crystal; symmetry; system; method; remark; result; measured
YSc₂InN₄; Pmm2; -; DFT-PBE; -; cell volume per atom 13 Å3/atom; -
NbWS₂Te₂; P3m1; -0.5% [11̄00] uniaxial strain; DFT (r2SCAN); -; near-Fermi-level density of states (DOS, window half-width ≈ 0.2 eV) 0.608 states/eV per atom; -
InGaAl₄N₆; Cm; -1.5% [100] uniaxial strain; PET-MAD-S 1.6 (machine-learned potential); -; cell volume per atom 11 Å3/atom; -
Ge₃NbO₈; P4̄m2; -; DFT-PBEsol; -; ΔEf -1.8 eV atom⁻¹; -
Na₂V₃Cl₈; R3̄m; -; DFT-PBEsol; not the ground state; cell volume per atom 22 Å3/atom; -
In₃B₅N₈; P3m1; -; PET-OMAD-S (machine-learned potential); doubtful: it includes the strain energy of another functional's geometry; ΔEf 0.1 eV atom⁻¹; -
CaGa₂Al₂; Imm2; -; MACE-MPA-0 (machine-learned potential); without LO-TO splitting; highest phonon wavenumber at q = 0 (without LO–TO splitting) 324 cm-1; -
Ba₃EuSi₈; Cmmm; -; PW91; -; "near-Fermi-level density of states (DOS, window half-width ≈ 0.4 eV) 0.680 states/eV per atom; spin polarisation near the Fermi level 22.63 %; maximum atom-resolved spin moment 6.698 μ_B"; -
W3MoS2Se6; P3m1; -1.6% biaxial strain in the (0001) plane; DFT (LDA); -; harmonic average of the effective mass of holes over crystal directions 1.111 m_e; -
Hg₆STe₅; Cm; -; PW91; doubtful: it includes the strain energy of another functional's geometry; ΔEf -0.1 eV atom⁻¹; -
SrZn2; Fd-3m; -; DFT-PBEsol; -; softest optical mode frequency at q = 0 (negative if unstable) 76.64 cm-1; -
Ni₅Cd₄Ga; P4/m; -; PET-OMat-S (machine-learned potential); -; cell volume per atom 15 Å3/atom; -
Zn2SeTe; R3m; +2% uniaxial strain along [0001]; Stillinger-Weber (force field); -; "E_strain 2.986 meV/atom; uniaxial stress (tension positive) 1.869 GPa"; -
B2 FeCo; Pm3̄m; -; PET-OMat-S (machine-learned potential); -; compression modulus 179 GPa; bulk modulus = 188 GPa (300 K)
TiMoS₄; P6̄m2; -0.75% [11̄00] uniaxial strain; PBE+D3(BJ); -; calculated VBM–CBM gap 0.0 eV; -
ordered TaAs₀.₅P₀.₅; Imm2; (001) biaxial strain, ε = -3%; DFT-PBEsol; -; cell volume per atom 16 Å3/atom; -